Computed values

## Cs3LaSc2S6 in Cm, #8
PET-OMat-S (machine-learned potential) results
volume: 28.5 Å³/atom

## Cd3Ir2Ag in P4/mmm, #123
rev-vdW-DF2 results
density of states within about 0.4 eV of the Fermi level: 0.525 states/eV per atom

## wurtzite beryllium oxide in P63mc, #186
LDA (VWN) results
calculated band gap: 7.59 eV
experiment: band gap = 10.6 eV

## CdZnGe2Bi4 in I-4, -4.5% biaxial strain in the (001) plane, other dimensions held
r2SCAN results
density of states within about 0.2 eV of the Fermi level: 0.062 states/eV per atom
energy relative to the unstrained cell: 42.83 meV/atom
mean in-plane stress, positive in tension: -5.114 GPa

## BeCuAgGeS4 in I-4, #82, on the lattice of BeCuAgGeSe4
r2SCAN results
remark: without LO-TO splitting
highest zone-center phonon: 423 cm-1

## SrIrO6I in P312
r2SCAN+rVV10 results
electron effective mass: 1.11 m_e

## platinum manganese (MnPt) in Pmma, #51
PBEsol results
density of states within about 0.4 eV of the Fermi level: 0.642 states/eV per atom
highest zone-centre vibration of the computed cell: 244.0 cm⁻¹
largest spin moment on one atom: 3.356 μB
experiment: MnPt (P4/mmm): ordered moment = 4.3 μB (powder, for Mn, 295 K, neutron diffraction)

## NaF2 in C2/m, #12
HSE06 results
calculated smallest direct gap: 2.293 eV